Simulation summary

[DFT-r2SCAN] In2GaAl2As5 in I-4m2: calculated density = 4.841 g/cm³, ⟨dNN⟩ = 2.515 Å, length of lattice vector a = 4.130 Å, lattice constant c = 29.28 Å, average of the 4 shortest interatomic distances from the As site = 2.533 Å
[DFT-HSE06] 2H delafossite CrCuO2, +1.5% biaxial strain parallel to (0001): calculated Eg = 3.04 eV [observed: unstrained CrCuO2 (R-3m): band gap 3.2 eV]
[DFT-r2SCAN] tetragonal Al3AsN2 in I-4m2, tetragonal, -1.5% biaxial strain parallel to (001): lattice strain Δd/d0 of the (001) planes = 2.343 %
[SCAN+rVV10] tetragonal Ca2NbO4 in I4/mmm, tetragonal: average DOS within approximately ±0.2 eV of the Fermi level = 0.382 states/eV per atom
[PET-OMat-S (machine-learned potential)] tetragonal AuCuIn8Ni2 in P422, tetragonal: K0 = 68 GPa
[r2SCAN+D3(BJ)] triclinic C5H4N2O3S2 in P-1, triclinic, under 1.5 GPa pressure (remark: without LO-TO splitting): highest Γ-point phonon frequency = 3542 cm^-1
[DFT-r2SCAN] beta′-MoO3: length of lattice vector a = 7.206 Å, cell parameter along the b axis = 7.622 Å, lattice constant c = 10.53 Å, calculated density = 4.455 g/cm³, ⟨dNN⟩ = 1.767 Å, angle between the a and c axes of the conventional cell = 132.1 degrees [observed: a = 7.425 Å (neutron powder diffraction, on the paper's own axes); MoO3 (Pnma): density 4.69 g/cm³ (298 K)]
[DFT-r2SCAN] cubic Ir7Sn in Fm-3m, cubic: formation energy per atom = 0.01 eV atom⁻¹
[DFT-HSE06] tetragonal CoGaNiTa in P4/nmm, tetragonal (remark: doubtful: it includes the strain energy of another functional's geometry): total energy with respect to the F-43m-ordered phase = -215.0 meV atom⁻¹
[DFT-PBEsol] cotunnite (Cl2Pb) in Pnma, orthorhombic: length of lattice vector a = 7.546 Å, cell parameter along the b axis = 4.486 Å, lattice constant c = 9.075 Å, calculated density = 6.013 g/cm³, ⟨dNN⟩ = 2.848 Å [observed: a = 7.605 Å (compiled crystal data, on the paper's own axes), density 5.8 g/cm³ (cotunnite)]
[r2SCAN+D3(BJ)] orthorhombic N3Nb2Ti in Immm, orthorhombic, -3% biaxial strain parallel to (100): calculated Eg = 0.00 eV
[DFT-r2SCAN] Pt3Se in Cmcm, at 8 GPa: calculated Eg = 0.00 eV
[DFT-r2SCAN] monoclinic Ca2N3Nb in C2/c, monoclinic: cell volume per atom = 15.7 Å³ per atom
[DFT (LDA)] trigonal Au4Cd3Zr2 in P-3m1, trigonal: average DOS within approximately ±0.2 eV of the Fermi level = 0.441 states/eV per atom
[rev-vdW-DF2] SnS in P21/m, +1% biaxial strain in the (001) plane: harmonic average of the effective mass of holes over crystal directions = 0.151 m_0, strain energy per atom = 1.254 meV atom⁻¹, mean biaxial stress (tension positive) = 0.866 GPa [observed: unstrained SnS (orthorhombic, Pnma): hole mass 0.95 m_e (density-of-states)]
[BEEF-vdW] monoclinic MoPd10V in C2/m, monoclinic: magnetic moment = 0.09 Bohr magnetons per atom
[DFT (LDA)] wurtzite CdTe in P63mc, +2.4% shear strain between [11-20] and [1-100]: effective mass of electrons = 0.06 m_0 [observed: unstrained CdTe (phase not stated): electron mass 0.096 m_e (at Γ)]
[rev-vdW-DF2] tetragonal HfO2: cell volume per atom = 10.9 Å³ per atom [observed: HfO2 (P21/c): volume 11.53 Å³/atom (diffraction)]
[SevenNet-l3i5 (machine-learned potential)] orthorhombic Ag2AsBiSe4 in Imma, orthorhombic, under 3 GPa pressure: cell volume per atom = 22.6 Å³ per atom
[DFT (LDA)] rhombohedral Ga2K2S3Se in R3m, rhombohedral, constrained to the Tl2Ga2S3Se lattice: average DOS within approximately ±0.2 eV of the Fermi level = 0.856 states/eV per atom
[DFT-r2SCAN] tetragonal AgBi2Ca in P4/nmm, tetragonal: K0 = 45 GPa
[DFT-r2SCAN] Ga5N4Sb in R3m: cell volume per atom = 14.6 Å³ per atom
[AM05] tetragonal AgCu3Ga3 in I4mm, tetragonal: average DOS within approximately ±0.2 eV of the Fermi level = 0.276 states/eV per atom
[DFT (LDA)] FeCoGa in P3m1: cell volume per atom = 10.9 Å³ per atom
[OFR2] CoNi8 in I4/mmm: average DOS within approximately ±0.2 eV of the Fermi level = 1.257 states/eV per atom, degree of spin polarisation around EF = -74.43 %, maximum local spin moment = 1.812 μ_B
[r2SCAN+D3(BJ)] triclinic C6H6N2O2Te in P-1, triclinic, under 0.5 GPa pressure: lowest zone-center optical phonon frequency (negative if imaginary) = 36.01 cm^-1
[MACE-MPA-0 (machine-learned potential)] tetragonal GePRh2Y in I4mm, tetragonal: lowest zone-center optical phonon frequency (negative if imaginary) = 104.0 cm^-1
[GLLB-SC] Ga3BP4 in I-42m: harmonic average of the effective mass of holes over crystal directions = 0.278 m_0
[DFT-r2SCAN] ZrCu2Sn in P63/mmc, -1.2% biaxial strain in the (0001) plane: cell volume per atom = 16.6 Å³ per atom
[RPA@r2SCAN] monoclinic AsLiOSe in Cm, monoclinic: formation energy per atom = -1.02 eV atom⁻¹
[DFT (LDA)] monoclinic BiCrI6 in C2, monoclinic: magnetic moment = 0.38 Bohr magnetons per atom
[MACE-MPA-0 (machine-learned potential)] orthorhombic Fe2Mn in Cmcm, orthorhombic: Voigt–Reuss–Hill shear modulus = 107.3 GPa, Young's modulus E in the Hill approximation = 275.5 GPa, ν_VRH = 0.284, isotropic aggregate VP = 6.309 km s⁻¹, transverse elastic wave velocity in the polycrystal = 3.468 km s⁻¹, Debye temperature from elastic constants = 528.3 K